Crystal & Space group & Theory & Calculated energy band gap [eV] & experiment \\
\hline
TlSc(SO$_{4}$)$_{2}$ & P-3m1, no. 164 & r2SCAN & 4.75 & - \\
CoCrO3 & Pnma & r2SCAN+U & 0.00 & - \\
PtCuGa$_{3}$ & P3m1, no. 156 & r2SCAN+rVV10 & 0.00 & - \\
Ba$_{2}$HfSnO$_{6}$ & Fm-3m, no. 225 & r2SCANh & 5.85 & - \\
Tl$_{3}$BiCl$_{6}$ & P4$_{2}$/m, no. 84 & r2SCAN+rVV10 & 3.11 & - \\
Mg(OH)$_{2}$ & P31m, no. 157 & r2SCAN+rVV10 & 5.22 & - \\
RbPbCl$_{3}$ & P4/mbm, no. 127 & HSE06 & 3.04 & - \\
BaS2O7 & Cc & HSE06 & 7.34 & - \\
K$_{2}$ZnI$_{4}$ & P2$_{1}$, no. 4 & HSE06 & 4.31 & - \\
Bi$_{2}$Ge$_{2}$Se$_{5}$ & P-3m1, no. 164 & HSE06 with spin-orbit coupling & 0.46 & - \\
BiCoO$_{3}$ & Pcca, no. 54 & r2SCAN+U & 0.97 & BiCoO3 (tetragonal perovskite, P4mm): band gap 1.7 eV (powder, soft X-ray emission and absorption) \\
VO & P6$_{3}$/mmc, no. 194 & HSE06+D3 & 3.24 & - \\
CsMnFeS$_{3}$ & C222$_{1}$, no. 20 & r2SCAN+rVV10 & 0.80 & - \\
EuB$_{2}$O$_{4}$ & Fdd2, no. 43 & r2SCAN & 0.26 & - \\
Na$_{2}$Te & P6$_{3}$/mmc, no. 194 & HSE06 & 1.76 & - \\
vacancy-ordered double perovskite Cs2SnBr6 & Fm-3m & HSE06 & 2.17 & - \\
Rh$_{3}$PdHg$_{4}$Tl$_{2}$ & I4/mcm, no. 140 & HSE06 & 0.00 & - \\
Cs$_{5}$RbPdTe$_{2}$ & I-4m2, no. 119 & PBE & 0.87 & - \\
CaIn2S4 & R-3m & DD-r2SCANH with spin-orbit coupling & 2.08 & CaIn2S4 (Fd-3m): band gap 1.98 eV \\
Tl$_{3}$InCl$_{6}$ & Fm-3m, no. 225 & DD-RSH-CAM with spin-orbit coupling & 3.97 & - \\
ZrCl3 & P63/m & r2SCAN+D4 & 0.00 & - \\
K$_{2}$SeBr$_{6}$ & P-3, no. 147 & optB86b-vdW & 1.64 & - \\
CsScBr$_{3}$ & P6$_{3}$/mmc, no. 194 & r2SCAN & 0.00 & - \\
Ca2YSbO6 & P21/c & HSE06 & 5.83 & - \\